{"compound": "Zr2V2O9", "space_group": "Cmce", "method": "r²SCAN", "total magnetic moment per atom [μB per atom]": 0.0}
{"compound": "pyrite-type PtBi₂", "space_group": "Pa-3, no. 205", "method": "GGA-PBEsol", "total magnetic moment per atom [μB per atom]": 0.0}
{"compound": "monoclinic Na₃LuI₆", "space_group": "C2, no. 5", "method": "r2SCAN+rVV10", "total magnetic moment per atom [μB per atom]": 0.0}
{"compound": "CoAlSb", "space_group": "F-43m", "method": "GGA-PBEsol", "total magnetic moment per atom [μB per atom]": 0.0}
{"compound": "tetragonal CsCd₄SnAs₂", "space_group": "P4/mmm, no. 123", "method": "r²SCAN", "total magnetic moment per atom [μB per atom]": 0.0}
{"compound": "tetragonal SrMg₂In₂", "space_group": "I4/mmm, no. 139", "method": "r2SCAN+rVV10", "total magnetic moment per atom [μB per atom]": 0.0}
{"compound": "tetragonal LiGaH₄", "space_group": "I-42m, no. 121", "method": "GGA-PBEsol", "total magnetic moment per atom [μB per atom]": 0.0}
{"compound": "orthorhombic ZrReTc", "space_group": "Imma, no. 74", "method": "r²SCAN", "total magnetic moment per atom [μB per atom]": 0.0}
{"compound": "rhombohedral KNa₂Cu₃P₂", "space_group": "R-3m, no. 166", "method": "r²SCAN", "total magnetic moment per atom [μB per atom]": 0.0}
{"compound": "o-LiBH₄", "method": "r²SCAN", "total magnetic moment per atom [μB per atom]": 0.0}
{"compound": "CaZnSi₂O₆ clinopyroxene", "method": "r2SCAN+rVV10", "total magnetic moment per atom [μB per atom]": 0.0}
{"compound": "cubic LiMg₃Pt₂", "space_group": "Pn-3m, no. 224", "method": "r2SCAN+rVV10", "total magnetic moment per atom [μB per atom]": 0.0}
{"compound": "TaH", "space_group": "I-4m2", "method": "r²SCAN", "total magnetic moment per atom [μB per atom]": 0.0}
{"compound": "tetragonal ThRuP", "space_group": "I4₁md, no. 109", "method": "r²SCAN", "total magnetic moment per atom [μB per atom]": 0.0}
{"compound": "hexagonal Sr₂AgPI₂", "space_group": "P6₃/mmc, no. 194", "method": "r²SCAN", "total magnetic moment per atom [μB per atom]": 0.0}
{"compound": "tetragonal Re₂BeSi", "space_group": "P4mm, no. 99", "method": "r²SCAN", "total magnetic moment per atom [μB per atom]": 0.0}
{"compound": "KBrO3", "space_group": "R3m", "method": "HSE", "total magnetic moment per atom [μB per atom]": 0.0}
{"compound": "NdAlGe", "space_group": "I41md", "method": "r²SCAN", "remark": "4f moments left out", "total magnetic moment per atom [μB per atom]": 0.0, "measured": "saturation moment per atom = 0.9333 μB (noncentrosymmetric tetragonal I4_1md, single crystal, in a saturating field, 2 K, magnetometry)"}
{"compound": "hexagonal LuAl₂B₆", "space_group": "P6/mmm, no. 191", "method": "r²SCAN", "total magnetic moment per atom [μB per atom]": 0.0}
{"compound": "monoclinic NaAlWO₅", "space_group": "Cc, no. 9", "method": "r²SCAN", "total magnetic moment per atom [μB per atom]": 0.0}
{"compound": "CsGaSBr2", "space_group": "Pna21", "method": "GGA-PBEsol", "total magnetic moment per atom [μB per atom]": 0.0}
{"compound": "CsCuHfTe3", "space_group": "Cmcm", "method": "r2SCAN+rVV10", "total magnetic moment per atom [μB per atom]": 0.0}
{"compound": "monoclinic Ba₄Ti₃Si₃O₁₆", "space_group": "Pc, no. 7", "method": "r²SCAN", "total magnetic moment per atom [μB per atom]": 0.0}
{"compound": "SiN", "space_group": "Pnnm", "method": "r²SCAN", "total magnetic moment per atom [μB per atom]": 0.0}